DFT results

| crystal | space group | system | theory | remark | result | expt. |
|---|---|---|---|---|---|---|
| orthorhombic BaSrHf₂O₆ | #25 | [001] axis strained uniaxially by +2.4% | PBE | - | atomic volume 14.8 Å³ per atom | - |
| orthorhombic GeSi₂C₂Sn | #44 | - | PET-OMat-S (machine-learned potential) | - | formation enthalpy 0.23 eV per atom | - |
| monoclinic HgZn₃S₃Te | #8 | - | PBEsol | without LO-TO splitting | highest-frequency Γ mode without LO–TO splitting 297 1/cm | - |
| tetragonal Zr₈N₅ | #115 | - | PET-OMat-S (machine-learned potential) | - | bulk modulus 164 GPa | - |
| tetragonal Zr₃HfO₈ | #115 | - | GW (G0W0@PBE) | - | computed min. direct gap 5.709 eV | - |
| monoclinic Mo₂ReS₆ | #8 | (001) plane strained biaxially by -3% | PBE+D3(BJ) | - | density of states within about 0.2 eV of the Fermi energy 0.347 states/eV per atom; elastic strain energy 17.97 meV/atom; average of the two in-plane principal stresses (tension taken as positive) -6.831 GPa | - |
| thortveitite-type Mn₂V₂O₇ | - | [100] axis strained uniaxially by -1.5% | r2SCAN | - | reciprocal of the direction-averaged inverse hole effective mass 0.604 m_e; largest atomic spin magnetic moment 4.347 Bohr magnetons; elastic strain energy 0.938 meV/atom; applied uniaxial stress (σ > 0 for tension) -1.625 GPa | unstrained Mn2V2O7 (alpha, triclinic, P-1): ordered moment 5.19 μB (single crystal, for Mn, 4 K, single-crystal neutron diffraction refinement) |
| zinc-blende CdS | #216 | [001] axis strained uniaxially by +3% | PW91 | - | elastic strain energy 2.084 meV/atom; applied uniaxial stress (σ > 0 for tension) 0.938 GPa | - |
| orthorhombic Al₃InP₄ | #38 | [100] axis strained uniaxially by +1.5% | PBE | - | maximum first-shell P–neighbour separation r_max 2.539 angstrom; mean transverse strain ε_trans -0.386 % | - |
| orthorhombic Ni₃AgCu₂Bi₂ | #25 | [010] axis strained uniaxially by -2.4% | PBE | - | atomic volume 16.2 Å³ per atom | - |
| alpha-Ge₃N₄ | - | - | LDA | without LO-TO splitting | highest-frequency Γ mode without LO–TO splitting 897 1/cm | Ge3N4 (Fd-3m): highest zone-centre phonon 856 cm⁻¹ (powder, Raman spectroscopy) |
| trigonal MoSiC₂ | #156 | - | PBE | - | atomic volume 11.6 Å³ per atom | - |